Simulation summary

Crystal	Space group	Case	Theory	Remark	Result	experiment
NbVB4	Pmmm	(1+1) SL	DFT-PBEsol	-	electron-phonon interaction constant lambda 0.667; electronic MFP λe (T = 300 K) 6.096 nm	-
LaAuZn2Si	Imm2	with the lattice vectors of LaAuZn2Ge	DFT-PBEsol	-	electron-phonon interaction constant lambda 0.393; electronic MFP λe (T = 300 K) 7.951 nm	-
ZrNi2Sn	Fm-3m	-	DFT-PBEsol	-	electron-phonon interaction constant lambda 0.758; electronic MFP λe (T = 300 K) 2.721 nm	-
La2CuSi	Amm2	-	DFT-r2SCAN	doubtful	electron-phonon interaction constant lambda 1.466; electronic MFP λe (T = 300 K) 1.136 nm	-
ScZr3N4	Cmmm	-	DFT-r2SCAN	-	electron-phonon interaction constant lambda 0.661; electronic MFP λe (T = 300 K) 5.654 nm	-
HfNbC2	R-3m	+2% (11-20) biaxial strain	DFT-r2SCAN	-	electron-phonon interaction constant lambda 0.758; electronic MFP λe (T = 300 K) 3.942 nm	-
Zr2GeSi2	C2/c	-	DFT-r2SCAN	-	electron-phonon interaction constant lambda 0.507; electronic MFP λe (T = 300 K) 5.021 nm	-
MoNi3	Pmmm	-	DFT-PBEsol	doubtful	electron-phonon interaction constant lambda 0.374	-
Ba4Cu	Pm-3m	-	DFT-r2SCAN	doubtful	electron-phonon interaction constant lambda 0.193; electronic MFP λe (T = 300 K) 7.727 nm	-
WTi2C3	Cm	with the lattice vectors of WMo2C3	DFT-r2SCAN	doubtful	electron-phonon interaction constant lambda 0.989; electronic MFP λe (T = 300 K) 1.234 nm	-
MoRh2	Cmcm	-	DFT-r2SCAN	-	electron-phonon interaction constant lambda 0.505; electronic MFP λe (T = 300 K) 4.579 nm	-
fluorite-type nickel disilicide	-	-	DFT-r2SCAN	-	electron-phonon interaction constant lambda 0.276; electronic MFP λe (T = 300 K) 13.91 nm	-
MgYCu2	Fm-3m	on the lattice of MgYAu2	DFT-PBEsol	-	electron-phonon interaction constant lambda 1.121; electronic MFP λe (T = 300 K) 2.650 nm	-
Hf3TaN4	Pmm2	+2.25% uniaxial strain along [100]	DFT-PBEsol	-	electron-phonon interaction constant lambda 0.427; electronic MFP λe (T = 300 K) 6.929 nm	-
SrMgZnAl2	Imm2	-	DFT-r2SCAN	-	electron-phonon interaction constant lambda 0.288; electronic MFP λe (T = 300 K) 12.89 nm	-
Zr6InZn	Pm-3	-	DFT-r2SCAN	-	electron-phonon interaction constant lambda 0.217; electronic MFP λe (T = 300 K) 10.40 nm	-
Cu6InSn	Fm-3m	-	DFT-r2SCAN	-	electron-phonon interaction constant lambda 0.309; electronic MFP λe (T = 300 K) 15.01 nm	-
BaNi2As2	C2/m	-	DFT-PBEsol	-	electron-phonon interaction constant lambda 0.574; electronic MFP λe (T = 300 K) 3.218 nm	-
Ru2Rh	C2/c	-	DFT-r2SCAN	-	electron-phonon interaction constant lambda 0.423; electronic MFP λe (T = 300 K) 7.158 nm	-
PtCd3	Pmmm	-	DFT-r2SCAN	-	electron-phonon interaction constant lambda 0.375; electronic MFP λe (T = 300 K) 14.13 nm	-
Nb (columbium)	-	-	DFT-PBEsol	-	electron-phonon interaction constant lambda 1.410; electronic MFP λe (T = 300 K) 2.697 nm	electron–phonon coupling constant = 1.22 (inversion of superconducting tunnelling spectra)
Sc6Al2CN	Fm-3m	-	DFT-r2SCAN	-	electron-phonon interaction constant lambda 0.104; electronic MFP λe (T = 300 K) 14.55 nm	-
LuSi (lutetium monosilicide)	Cmcm	with the lattice vectors of ScSi	DFT-PBEsol	-	electron-phonon interaction constant lambda 0.234; electronic MFP λe (T = 300 K) 10.44 nm	-
BaSr2Mg	Fm-3m	-	DFT-PBEsol	doubtful: two programs disagree under PBEsol	electron-phonon interaction constant lambda 0.334	-